DFT results

Cd4Se3Te (P3m1) by r²SCAN → lowest ω_opt(Γ) (< 0 if imaginary) 24.72 cm-1
ZnMnSeS (P3m1), biaxially strained by -1.6% in the (0001) plane by GGA-PBE → atomic volume 22.5 Å3/atom
Zr2WMo3N6 (P3m1), biaxially strained by -2% in the (11-20) plane by GGA-PBEsol → atomic volume 10.2 Å3/atom
Al2PAs (R3m), biaxially strained by -1% in the (0001) plane by PET-OMat-S (machine-learned potential) → atomic volume 21.8 Å3/atom
SrSc2ZrO6 (I-42m), keeping the BaSc2ZrO6 lattice by GGA-PBEsol → calculated minimum direct band gap 2.831 eV
Pb6SeTe5 (P2/m), applied [100]–[001] shear of +1.5% by GGA-PBE (remark: doubtful) → electron effective mass 0.13 m₀
SnSi4Ge5 (Imm2) by PET-OMAD-S (machine-learned potential) → modulus of rigidity (Hill average) 38.18 GPa, Young's modulus E in the Hill approximation 96.86 GPa, VRH Poisson's ratio 0.269, theoretical Vickers hardness (H_v, empirical model) 5.765 GPa, isotropic aggregate V_P 5.241 km s⁻¹, speed of sound (shear waves, polycrystal) 2.949 km s⁻¹
Au3NiSn4 (P2/m) by GGA-PBE → atomic volume 22.1 Å3/atom
tetragonal hafnium dioxide, +2% equibiaxial strain in (001), other strain components zero by HSE06@PBE → calculated minimum direct band gap 6.309 eV [lab value: unstrained HfO2 (phase not stated): smallest direct gap 5.9 eV]
RbSbCrO4 (R-3) by PBE+U → max. atomic spin moment m_s 2.940 μ_B
In2AlSbAs2 (I-4m2), biaxially strained by -1% in the (001) plane by GGA-PBE → atomic volume 29.2 Å3/atom
Hf2ZrMoN4 (P-6m2), P-6m2 ordering, 0% unlike pairs by GGA-PBEsol → DOS within ~0.4 eV of E_F 0.398 states/eV per atom, energy relative to the ordered P3m1 structure 2.521 meV/atom
VSnS2Se2, free-standing 2D crystal, uniaxially strained in-plane by -1.5%, normal to a shortest lattice vector by GGA-PBE → calculated electronic band gap 0.00 eV
6H-cadmium(II) iodide (P-3m1), biaxially strained by +3% in the (0001) plane by PBE+D3(BJ) → a 4.368 angstrom, c 20.03 angstrom, density 5.513 g/cc, avg. NN distance r_NN 3.027 angstrom, shortest center-to-vertex distance in the Cd coordination polyhedron 3.026 angstrom, maximum first-shell bond length around cadmium 3.027 angstrom [lab value: unstrained CdI2 (P-3m1 polytype with c = 20.52 A): a = 4.24, c = 20.52 Å; unstrained CdI2 (α (C6), P-3m1): density 5.67 g/cm³]
HfZrO4 (hafnium zirconate) (P-4m2), biaxially strained by -1.5% in the (100) plane by HSE → calculated minimum direct band gap 5.981 eV
omega-titanium by GGA-PBEsol → average v_F 2.353 10⁵ m/s
InGaAl2P4 (R3m), -0.75% biaxial strain in the (10-10) plane by GFN1-xTB (tight binding) → elastic strain energy 1.068 meV/atom, average in-plane stress (σ_xx + σ_yy)/2 (tensile > 0) -1.010 GPa
VTaCSi (R3m) by revTPSS (remark: doubtful: it includes the strain energy of another functional's geometry) → heat of formation -0.48 eV/atom
NbMoC2 (Pmm2) by SCAN → DOS within ~0.2 eV of E_F 0.620 states/eV per atom, average v_F 3.674 10⁵ m/s
AgFeTiO4 (Imma) by PBE+U → a 6.144 angstrom, b-axis length 6.326 angstrom, c 8.828 angstrom
K2WCuF6 (Fm-3m) by GGA-PBEsol → electron effective mass 0.49 m₀
Co5Ge2Si3 (C2/m), -0.75% biaxial strain in the (001) plane by GGA-PBEsol → calculated electronic band gap 0.00 eV
BaSrTi2O6 (BST 50/50) (P4/mmm) by rigid-ion Morse (force field) → atomic volume 12.4 Å3/atom
BaSr2Zr3O9 (P4/mmm) by GGA-PBEsol → atomic volume 14.3 Å3/atom
Cd5HgS3Se3 (Cm), +1% biaxial strain in the (001) plane by GGA-PBEsol → atomic volume 26.8 Å3/atom
marcasite-type copper diselenide by GGA-PBE → atomic volume 20.0 Å3/atom [lab value: volume 19.43 Å³/atom (diffraction)]
InAl2P3 (P3m1), uniaxial strain ∥ [1-100]: +2% by DFT-LDA → atomic volume 22.0 Å3/atom
Ti3VO8 (C2/m), biaxially strained by -0.75% in the (100) plane by PW91+U → magnetic moment per atom 0.08 μB per atom
NbZrV2Si4 (Pmm2) by GGA-PBEsol → atomic volume 14.8 Å3/atom
fluorite MgF2 (Fm-3m) by revPBE+D3(BJ) → total-energy difference E − E_Pa-3 69.12 meV/atom
WPb2 (P6_222), biaxially strained by +1% in the (0001) plane by PET-MAD-S 1.6 (machine-learned potential) → atomic volume 22.4 Å3/atom
Ga4TeSe3 (P3m1), uniaxial strain ∥ [1-100]: -0.75% by PBE+D3(BJ) → mean lateral strain ε_lat 0.184 %